Calculated properties

We ran r2SCAN meta-GGA on Zr3MnO (space group Pm-3m) and found that its lattice parameter a is 4.449 Å, its theoretical density is 6.500 g/cm³, its average nearest-neighbour interatomic distance is 2.409 Å, its minimum first-shell coordination distance d_min of O is 2.224 Å and its maximum first-shell bond length around oxygen is 2.224 Å. We ran r2SCAN meta-GGA on Cl2F4GaTl (space group C2/m, No. 12) and found that its lattice parameter a is 9.748 Å, its b-axis lattice constant is 6.342 Å, its unit-cell edge length c is 4.930 Å, its theoretical density is 5.298 g/cm³, its average nearest-neighbour interatomic distance is 2.056 Å and its lattice parameter β (conventional cell) is 120.0 °. We ran r2SCAN meta-GGA on SrHOI (space group P63mc) and found that its lattice parameter a is 4.277 Å, its unit-cell edge length c is 11.51 Å, its theoretical density is 4.216 g/cm³, its average nearest-neighbour interatomic distance is 1.895 Å, its minimum first-shell coordination distance d_min of O is 0.968 Å and its maximum first-shell bond length around oxygen is 0.968 Å. When AuMg3Pt2 (space group P4/mmm, No. 123) (+0.75% biaxial strain in the (110) plane) is calculated with r2SCAN meta-GGA, the lattice parameter a is 3.026 Å, the unit-cell edge length c is 10.64 Å, the theoretical density is 11.25 g/cm³, the average nearest-neighbour interatomic distance is 2.739 Å, the minimum first-shell coordination distance d_min of Pt is 2.711 Å and the maximum first-shell bond length around platinum is 3.026 Å. We ran r2SCAN+D3(BJ) on TeS2 (space group P-3m1) (-3% biaxial strain in the (0001) plane) and found that its lattice parameter a is 3.676 Å, its unit-cell edge length c is 6.017 Å, its theoretical density is 4.522 g/cm³, its average nearest-neighbour interatomic distance is 2.653 Å, its minimum first-shell coordination distance d_min of Te is 2.653 Å and its maximum first-shell bond length around tellurium is 2.653 Å. When Ge2H6KNa (space group Pm, No. 6) is calculated with r2SCAN meta-GGA, the lattice parameter a is 4.737 Å, the b-axis lattice constant is 5.262 Å, the unit-cell edge length c is 6.550 Å, the theoretical density is 2.270 g/cm³, the average nearest-neighbour interatomic distance is 1.807 Å and the lattice parameter β (conventional cell) is 107.0 °. When C5Si2Ta2Ti (space group P3m1, No. 156) is calculated with r2SCAN meta-GGA, the lattice parameter a is 3.238 Å, the unit-cell edge length c is 13.62 Å, the theoretical density is 7.059 g/cm³ and the average nearest-neighbour interatomic distance is 1.977 Å. We ran r2SCAN meta-GGA on Ta5Pt (space group C2/m) (+0.75% biaxial strain in the (100) plane) and found that its lattice parameter a is 10.18 Å, its b-axis lattice constant is 3.397 Å, its unit-cell edge length c is 6.449 Å, its theoretical density is 17.33 g/cm³, its average nearest-neighbour interatomic distance is 2.825 Å and its minimum first-shell coordination distance d_min of Ta is 2.821 Å. We ran r2SCAN meta-GGA on Cs2HfCl4Br2 (space group C2/m) and found that its lattice parameter a is 12.94 Å, its b-axis lattice constant is 7.432 Å, its unit-cell edge length c is 6.189 Å, its theoretical density is 4.162 g/cm³, its average nearest-neighbour interatomic distance is 2.766 Å and its lattice parameter β (conventional cell) is 90.77 °. When SrYAu2Zn2 (space group C2/m) is calculated with GGA-PBEsol, the lattice parameter a is 7.806 Å, the b-axis lattice constant is 4.522 Å, the unit-cell edge length c is 7.548 Å, the theoretical density is 8.741 g/cm³, the average nearest-neighbour interatomic distance is 2.809 Å and the average distance from Sr to its 14 nearest neighbors is 3.454 Å. When Ag2BaS2SiTe2 (space group C2, No. 5) (+2.4% biaxial strain in the (001) plane) is calculated with HSE06 hybrid DFT, the lattice parameter a is 10.14 Å, the b-axis lattice constant is 8.596 Å, the unit-cell edge length c is 7.084 Å, the theoretical density is 5.004 g/cm³, the average nearest-neighbour interatomic distance is 2.501 Å and the minimum first-shell coordination distance d_min of Si is 2.119 Å. We ran r2SCAN meta-GGA on HgO2 (space group Pa-3, No. 205) (at 10 GPa) and found that its lattice parameter a is 5.345 Å, its theoretical density is 10.12 g/cm³, its average nearest-neighbour interatomic distance is 1.748 Å, its minimum first-shell coordination distance d_min of O is 1.457 Å, its maximum first-shell bond length around oxygen is 1.457 Å and its (V − V0)/V0 is -7.622 %. We ran r2SCAN meta-GGA on MgRh5 (space group R32, No. 155) (+2.4% biaxial strain in the (0001) plane) and found that its lattice parameter a is 4.840 Å, its unit-cell edge length c is 12.81 Å, its theoretical density is 10.33 g/cm³, its average nearest-neighbour interatomic distance is 2.644 Å, its minimum first-shell coordination distance d_min of Mg is 2.682 Å and its maximum first-shell bond length around magnesium is 2.795 Å. When Pd2Cd3 (space group P-3m1) is calculated with r2SCAN meta-GGA, the lattice parameter a is 4.537 Å, the unit-cell edge length c is 5.506 Å, the theoretical density is 9.304 g/cm³ and the average nearest-neighbour interatomic distance is 2.740 Å. Experimentally, unstrained HfS2 (CdI2 type, P-3m1) has a = 3.635 Å. Experimentally, unstrained HfS2 (P-3m1) has a density of 6.03 g/cm³. When 1T-HfS2 (space group P-3m1) (-4.5% uniaxial strain along [11-20]) is calculated with r2SCAN+D3(BJ), the lattice parameter a is 3.602 Å, the unit-cell edge length c is 5.906 Å, the theoretical density is 6.245 g/cm³, the average nearest-neighbour interatomic distance is 2.508 Å, the minimum first-shell coordination distance d_min of S is 2.508 Å and the maximum first-shell bond length around sulfur is 2.544 Å. When Si3Sn (space group P-6m2, No. 187) (+1% uniaxial strain along [0001]) is calculated with r2SCAN meta-GGA, the lattice parameter a is 4.018 Å, the unit-cell edge length c is 13.51 Å, the theoretical density is 3.570 g/cm³, the average nearest-neighbour interatomic distance is 2.429 Å, the minimum first-shell coordination distance d_min of Sn is 2.533 Å and the maximum first-shell bond length around tin is 2.624 Å. As measured, YB2 (P6/mmm) has a = 3.298 Å (AlB2 type) and a density of 5.07 g/cm³ (AlB2 type, calculated from lattice constants, X-ray density). We ran r2SCAN meta-GGA on AlB2-type YB2 (space group P6/mmm) and found that its lattice parameter a is 3.299 Å, its unit-cell edge length c is 3.865 Å, its theoretical density is 5.037 g/cm³, its average nearest-neighbour interatomic distance is 2.174 Å and its average distance from B to its 3 nearest neighbors is 1.905 Å. We ran HSE06 hybrid DFT on CrF6Y (space group R-3, No. 148) and found that its lattice parameter a is 5.761 Å, its unit-cell edge length c is 14.11 Å, its theoretical density is 3.130 g/cm³, its average nearest-neighbour interatomic distance is 1.938 Å, its minimum first-shell coordination distance d_min of Y is 2.169 Å and its maximum first-shell bond length around yttrium is 2.169 Å. When unstrained Cu2Se4SnZn (stannite, I-42m) is measured, a = 5.681, c = 11.34 Å (300 K) and the density is 5.67 g/cm³ (298 K). We ran r2SCAN meta-GGA on stannite Cu2Se4SnZn (-2% biaxial strain in the (110) plane) and found that its lattice parameter a is 5.682 Å, its unit-cell edge length c is 11.19 Å, its theoretical density is 5.769 g/cm³, its average nearest-neighbour interatomic distance is 2.417 Å, its minimum first-shell coordination distance d_min of Zn is 2.444 Å and its maximum first-shell bond length around zinc is 2.464 Å. In the lab, NbC (Fm-3m) shows a = 4.47 Å (face centered cubic) and a density of 7.8 g/cm³ (face-centred cubic). We ran r2SCAN meta-GGA on rock-salt NbC (space group Fm-3m) and found that its lattice parameter a is 4.482 Å, its theoretical density is 7.741 g/cm³, its average nearest-neighbour interatomic distance is 2.241 Å, its minimum first-shell coordination distance d_min of C is 2.241 Å and its maximum first-shell bond length around carbon is 2.241 Å. We ran GGA-PBEsol on Cd3Sn2S3Se2 (space group R3m) (at 2 GPa) and found that its lattice parameter a is 3.958 Å, its unit-cell edge length c is 47.98 Å, its theoretical density is 6.343 g/cm³, its average nearest-neighbour interatomic distance is 2.747 Å and its average distance from the Cd site to its 6 nearest neighbors is 2.738 Å. When O6Sb2Sn (space group C2/c, No. 15) is calculated with r2SCAN meta-GGA, the lattice parameter a is 17.19 Å, the b-axis lattice constant is 4.853 Å, the unit-cell edge length c is 5.516 Å, the theoretical density is 6.614 g/cm³, the average nearest-neighbour interatomic distance is 1.974 Å and the lattice parameter β (conventional cell) is 90.78 °. As measured, LiO3Ta (R3c) has a = 5.154, c = 13.784 Å (rhombohedral R3c) and a density of 7.456 g/cm³ (single crystal, congruent composition). When LiNbO3-type LiO3Ta is calculated with r2SCAN meta-GGA, the lattice parameter a is 5.137 Å, the unit-cell edge length c is 13.80 Å, the theoretical density is 7.452 g/cm³ and the average nearest-neighbour interatomic distance is 1.936 Å. When CSbTi2 (space group R-3m, No. 166) is calculated with r2SCAN meta-GGA, the lattice parameter a is 3.233 Å, the unit-cell edge length c is 20.14 Å, the theoretical density is 6.273 g/cm³ and the average nearest-neighbour interatomic distance is 2.350 Å. In experiments on Cl2 (solid, Cmce) at ambient pressure, the density is 2.03 g/cm³ (solid state). When Cl (space group P21/c, No. 14) (at 3 GPa) is calculated with r2SCAN+D3(BJ), the lattice parameter a is 3.646 Å, the b-axis lattice constant is 3.781 Å, the unit-cell edge length c is 7.233 Å, the theoretical density is 2.594 g/cm³, the average nearest-neighbour interatomic distance is 2.018 Å and the minimum first-shell coordination distance d_min of Cl is 2.018 Å. When Ag3Te2 (space group P-3m1, No. 164) is calculated with r2SCAN meta-GGA, the lattice parameter a is 4.331 Å, the unit-cell edge length c is 7.588 Å, the theoretical density is 7.799 g/cm³ and the average nearest-neighbour interatomic distance is 2.891 Å. We ran r2SCAN meta-GGA on K2Se4TaTl (space group I-42m, No. 121) (-3.6% biaxial strain in the (001) plane) and found that its lattice parameter a is 7.749 Å, its unit-cell edge length c is 8.059 Å, its theoretical density is 5.349 g/cm³, its average nearest-neighbour interatomic distance is 2.706 Å, its minimum first-shell coordination distance d_min of Se is 2.404 Å and its maximum first-shell bond length around selenium is 2.404 Å. We ran r2SCAN meta-GGA on La5Ag (space group P4/mmm) and found that its lattice parameter a is 3.816 Å, its unit-cell edge length c is 13.80 Å, its theoretical density is 6.631 g/cm³, its average nearest-neighbour interatomic distance is 3.482 Å, its minimum first-shell coordination distance d_min of Ag is 3.288 Å and its maximum first-shell bond length around silver is 3.288 Å. We ran r2SCAN meta-GGA on Ni3InSn2 (space group P6/mmm) (+1.5% biaxial strain in the (0001) plane) and found that its lattice parameter a is 5.356 Å, its unit-cell edge length c is 4.195 Å, its theoretical density is 8.419 g/cm³, its average nearest-neighbour interatomic distance is 2.618 Å, its minimum first-shell coordination distance d_min of Sn is 2.606 Å and its maximum first-shell bond length around tin is 2.606 Å. We ran r2SCAN+rVV10 on HfMoS3Te (space group P3m1, No. 156) (-0.8% biaxial strain in the (0001) plane) and found that its lattice parameter a is 3.418 Å, its unit-cell edge length c is 12.72 Å, its theoretical density is 6.431 g/cm³, its average nearest-neighbour interatomic distance is 2.529 Å, its minimum first-shell coordination distance d_min of S is 2.435 Å and its maximum first-shell bond length around sulfur is 2.537 Å. In experiments on unstrained Br3OW (phase not stated), the density is 5.87 g/cm³. When Br3OW (space group C2/m, No. 12) (+2% uniaxial strain along [100]) is calculated with r2SCAN+rVV10, the lattice parameter a is 13.34 Å, the b-axis lattice constant is 3.758 Å, the unit-cell edge length c is 11.35 Å, the theoretical density is 5.804 g/cm³, the average nearest-neighbour interatomic distance is 2.245 Å and the minimum first-shell coordination distance d_min of Br is 2.419 Å. Experiment gives Zn2V2O7 (alpha, monoclinic, C2/c) a = 7.428, b = 8.329, c = 10.089 Å (300 K, powder XRD, on the paper's own axes). We ran r2SCAN meta-GGA on α-Zn2V2O7 (space group C2/c) (-1% uniaxial strain along [001]) and found that its lattice parameter a is 7.474 Å, its b-axis lattice constant is 8.300 Å, its unit-cell edge length c is 9.997 Å, its theoretical density is 3.965 g/cm³, its average nearest-neighbour interatomic distance is 1.740 Å and its minimum first-shell coordination distance d_min of Zn is 1.940 Å.